When C2H6Hg2O6S2 (C2/c) (at 6 GPa) is calculated with HSE06+D3, the atomic volume is 10.5 Å³/atom. When IrNiCu9Al (P3m1) is calculated with DFT-PBEsol, the D(E) averaged from about 0.4 eV below to about 0.4 eV above EF is 0.522 states/eV per atom. When Pt2Ni (#164) is calculated with DFT-r2SCAN (remark: doubtful: two programs disagree under PBEsol), the extinction coefficient k at 589 nm is 4.306. We ran PET-MAD-S 1.6+D3(BJ) (machine-learned potential) on C11H24Cl6Ga2Te2 (#2) and found that its formation energy is -0.37 eV/atom. We ran CHGNet 0.3.0 (machine-learned potential) on Mn2AlB2 MAB phase (Cmmm) (+2% uniaxial strain along [001]) and found that its strain-induced change in total energy is 1.645 meV per atom and its uniaxial stress (tension positive) is 2.755 GPa. When Hf5ZrS3 (#146) is calculated with MACE-MPA-0 (machine-learned potential), the B0 is 138 GPa. We ran DFT-r2SCAN on MgZn2S3 (#164) and found that its formation energy is -1.00 eV/atom. We ran BEEF-vdW on Ti4CdC3 (#194) (remark: doubtful: it includes the strain energy of another functional's geometry) and found that its formation energy is -0.74 eV/atom. In the lab, VC (Fm-3m) shows a volume of 9.14 Å³/atom (diffraction). When VC (#194) (started as NiAs type) is calculated with DFT-PBEsol, the atomic volume is 9.2 Å³/atom. When NbCu8 (#139) is calculated with DFT-PBEsol, the atomic volume is 12.2 Å³/atom. When BaVO2H (#123) is calculated with DFT-r2SCAN, the formation energy is -2.23 eV/atom. We ran DFT (LDA) on HfZrSi2C4 (#156) (+3% biaxial strain in the (0001) plane) and found that its computed min. direct gap is 1.063 eV.